Simulation summary

## ordered InTe$_{0.25}$Se$_{0.5}$S$_{0.25}$ [Pm]
r2SCAN+D3(BJ) results
remark: without LO-TO splitting
maximum zone-center phonon frequency (no LO-TO splitting): 285 cm⁻¹

## NaIn3P2Te2 [P-4m2], -1% biaxial strain in the (001) plane
r²SCAN results
remark: without LO-TO splitting
maximum zone-center phonon frequency (no LO-TO splitting): 315 cm⁻¹

## NbWPd$_2$ [Pmmm]
SevenNet-0 (machine-learned potential) results
remark: without LO-TO splitting
maximum zone-center phonon frequency (no LO-TO splitting): 191 cm⁻¹

## ZrV$_3$C$_4$ [Pmmm]
GGA-PBEsol results
remark: without LO-TO splitting
maximum zone-center phonon frequency (no LO-TO splitting): 783 cm⁻¹

## CaZr$_2$Ru$_2$ [I4/mmm]
r²SCAN results
remark: without LO-TO splitting
maximum zone-center phonon frequency (no LO-TO splitting): 231 cm⁻¹

## Hf$_2$SnPtSe$_8$ [P2/m], uniaxial strain ∥ [100]: -2.4%
r2SCAN+D3(BJ) results
remark: without LO-TO splitting
maximum zone-center phonon frequency (no LO-TO splitting): 251 cm⁻¹

## Ca$_2$Si$_3$O$_8$ [C2/m]
GGA-PBEsol results
remark: without LO-TO splitting
maximum zone-center phonon frequency (no LO-TO splitting): 790 cm⁻¹

## Nb2Mo3 [C2/m]
r²SCAN results
remark: without LO-TO splitting
maximum zone-center phonon frequency (no LO-TO splitting): 248 cm⁻¹

## ordered Si$_{0.5}$Ge$_{0.5}$ [Imm2], (001) plane strained biaxially by -1.6%
GFN1-xTB (tight binding) results
remark: without LO-TO splitting
maximum zone-center phonon frequency (no LO-TO splitting): 396 cm⁻¹
experimental value: Si0.5Ge0.5 (diamond-type random alloy, Fd-3m): highest zone-centre phonon = 490 cm⁻¹ (film, 300 K, Raman scattering)

## MgZrRuRh [F$\bar{4}$3m]
HSEsol results
remark: without LO-TO splitting
maximum zone-center phonon frequency (no LO-TO splitting): 314 cm⁻¹

## N$_2$SeS$_2$O$_2$ [C2/c], under 2 GPa
PET-OMat-S+D3(BJ) (machine-learned potential) results
remark: without LO-TO splitting
maximum zone-center phonon frequency (no LO-TO splitting): 1114 cm⁻¹

## HgZn4Se3Te2 [Imm2]
PET-OMat-S (machine-learned potential) results
remark: without LO-TO splitting
maximum zone-center phonon frequency (no LO-TO splitting): 207 cm⁻¹

## ordered InSe$_{0.75}$S$_{0.25}$ [R3m]
MACE-MPA-0+D3(BJ) (machine-learned potential) results
remark: without LO-TO splitting
maximum zone-center phonon frequency (no LO-TO splitting): 266 cm⁻¹

## Cd2Cl3Br [Pmm2]
PET-OMat-S+D3(BJ) (machine-learned potential) results
remark: without LO-TO splitting
maximum zone-center phonon frequency (no LO-TO splitting): 236 cm⁻¹

## In$_2$O$_3$ (indium oxide) [C2/m], constrained to the Sc$_2$O$_3$ lattice
r²SCAN results
remark: without LO-TO splitting
maximum zone-center phonon frequency (no LO-TO splitting): 743 cm⁻¹
experimental value: unstrained In2O3 (cubic bixbyite, Ia-3): highest zone-centre phonon = 636.2 cm⁻¹ (single crystal, 10 K, Raman spectroscopy)

## MgTlBiCl$_6$ [P312]
HSE results
remark: without LO-TO splitting
maximum zone-center phonon frequency (no LO-TO splitting): 266 cm⁻¹

## SrCdBiF [P4/nmm], uniaxial strain ∥ [110]: -2%
PET-OMat-S (machine-learned potential) results
remark: without LO-TO splitting
maximum zone-center phonon frequency (no LO-TO splitting): 222 cm⁻¹

## LaZrSi [P4/nmm]
GGA-PBEsol results
remark: without LO-TO splitting
maximum zone-center phonon frequency (no LO-TO splitting): 269 cm⁻¹

## LaHCl$_2$ [R3m]
optB88-vdW results
remark: without LO-TO splitting
maximum zone-center phonon frequency (no LO-TO splitting): 1095 cm⁻¹

## ZrNbSb [I4/mmm], (100) plane strained biaxially by -2%
r²SCAN results
remark: without LO-TO splitting
maximum zone-center phonon frequency (no LO-TO splitting): 247 cm⁻¹

## IrB [P63/mmc]
PET-OMat-S (machine-learned potential) results
remark: without LO-TO splitting
maximum zone-center phonon frequency (no LO-TO splitting): 594 cm⁻¹

## ordered InP$_{0.75}$As$_{0.25}$ [P3m1]
GFN1-xTB (tight binding) results
remark: without LO-TO splitting
maximum zone-center phonon frequency (no LO-TO splitting): 346 cm⁻¹

## TiV2Ru [F-43m], at 6 GPa
HISS results
remark: without LO-TO splitting
maximum zone-center phonon frequency (no LO-TO splitting): 320 cm⁻¹

## IrCuZnGa [I-4m2]
PET-OMAD-S (machine-learned potential) results
remark: without LO-TO splitting
maximum zone-center phonon frequency (no LO-TO splitting): 212 cm⁻¹